Computed values

Zr9Mo4B in P63/mmc / DFT-r2SCAN / cell volume per atom 20 Å3/atom
intermetallic TcRu3 in P63/mmc, #194 / r²SCAN, from the Fermi surface / average plasma frequency 6.37 eV
Al2 Ga3 Nd3 O14 Sn1 in P321, #150 / DD-RSH-CAM (remark: 4f levels left out) / calculated minimum direct energy gap less the fundamental gap with the dielectric-dependent range-separated hybrid DD-RSH-CAM 0.09 eV
Cd5 S4 Te1 in I-4m2, #119 / r²SCAN+rVV10 / cell volume per atom 27 Å3/atom
rhombohedral arsenic / r²SCAN+D4 / cell volume per atom 22 Å3/atom; vs measured: volume 21.52 Å³/atom (299 K, diffraction)
orthorhombic calcium titanate / PBE0, of the electrons alone, at long wavelengths / birefringence 0.006 / optical refractive index 2.229; vs measured: size of the birefringence 0.017 (perovskite, at 589 nm), refractive index 2.34 (perovskite, natural mineral)
rutile iron(II) fluoride / DFT-HSE06 / calculated direct gap E_g^dir 3.81 eV / calculated density 4.22 g/cc / ΔE vs. competing phases -208 meV/atom; vs measured: density 4.28 g/cm³ (rutile)
As1 Te1 in Fm-3m, #225 / DFT-r2SCAN / total magnetic moment per atom 0.0 μB per atom